Calculated properties

NaYSe2 in R-3m by DFT-PBEsol → stiffness matrix element C33 58.33 GPa, stiffness matrix element C44 23.46 GPa, Poisson's ratio ν_H in the Hill approximation 0.236, isotropic aggregate V_P 4.136 km s⁻¹, transverse acoustic velocity v_T in polycrystalline form 2.431 km s⁻¹, Debye temperature derived from elastic moduli 274.6 K
OsO2 in P4_2/mnm by DFT-PBEsol → stiffness matrix element C33 690.4 GPa, stiffness matrix element C44 103.0 GPa, Poisson's ratio ν_H in the Hill approximation 0.364
wurtzite BeO, at a pressure of 20 GPa by DFT-PBEsol → stiffness matrix element C33 584.0 GPa, stiffness matrix element C44 147.1 GPa, Poisson's ratio ν_H in the Hill approximation 0.259, isotropic aggregate V_P 12.55 km s⁻¹, transverse acoustic velocity v_T in polycrystalline form 7.157 km s⁻¹, Debye temperature derived from elastic moduli 1278 K; vs experiment: BeO (P63mc) at ambient pressure: C33 = 491.6 GPa (single crystal, 300 K), C44 = 147.7 GPa (single crystal, 300 K), Poisson's ratio = 0.26 (ceramic, 99.5% BeO), transverse speed of sound = 7.41 km/s (298 K), Debye temperature = 1200 K (calorimetric, from low-temperature specific heat); BeO (bromellite, P63mc) at ambient pressure: longitudinal speed of sound = 12.05 km/s (polycrystal, 298 K, ultrasonic interferometry)
WTaGe2Si2 in P4mm by DFT-r2SCAN → stiffness matrix element C33 434.0 GPa, stiffness matrix element C44 193.6 GPa, direction-averaged Drude plasma frequency 3.925 eV, basal-plane Drude plasma energy ħω_p 4.516 eV, orientation-averaged ρλ product 22.41 10⁻¹⁶ Ω m², (ρλ)_ab 17.07 10⁻¹⁶ Ω m²
wurtzite AgI, at a pressure of 1 GPa by DFT-PBEsol → stiffness matrix element C33 52.61 GPa, stiffness matrix element C44 4.69 GPa, Poisson's ratio ν_H in the Hill approximation 0.434, isotropic aggregate V_P 2.793 km s⁻¹, transverse acoustic velocity v_T in polycrystalline form 0.952 km s⁻¹, Debye temperature derived from elastic moduli 100.9 K; vs experiment: AgI (B3, F-43m) at ambient pressure: transverse speed of sound = 0.86 km/s (polycrystal); AgI (P63mc) at ambient pressure: C44 = 3.73 GPa (295 K); AgI (phase not stated) at ambient pressure: longitudinal speed of sound = 2.29 km/s (298 K); AgI (wurtzite, P63mc) at ambient pressure: C33 = 35.4 GPa (298 K); AgI (β, P63mc) at ambient pressure: Poisson's ratio = 0.4, Debye temperature = 116 K (single crystal)
AlBP2 in R3m, under uniaxial strain of +0.8% in the [0001] direction by DFT-PBEsol → stiffness matrix element C33 276.0 GPa, stiffness matrix element C44 60.74 GPa, strain energy 0.805 meV per atom, uniaxial stress (tension positive) 2.060 GPa, Poisson's ratio ν_H in the Hill approximation 0.221, isotropic aggregate V_P 8.808 km s⁻¹
GaAlP2 in P-4m2 by DFT-PBEsol → stiffness matrix element C33 131.7 GPa, stiffness matrix element C44 62.85 GPa, Poisson's ratio ν_H in the Hill approximation 0.261, theoretical Vickers hardness (H_v, empirical model) 7.423 GPa, isotropic aggregate V_P 6.834 km s⁻¹, transverse acoustic velocity v_T in polycrystalline form 3.888 km s⁻¹
BaAlGeH in P3m1 by DFT-PBEsol → stiffness matrix element C33 61.97 GPa, stiffness matrix element C44 43.59 GPa, Poisson's ratio ν_H in the Hill approximation 0.187, isotropic aggregate V_P 4.658 km s⁻¹, transverse acoustic velocity v_T in polycrystalline form 2.889 km s⁻¹, Debye temperature derived from elastic moduli 345.7 K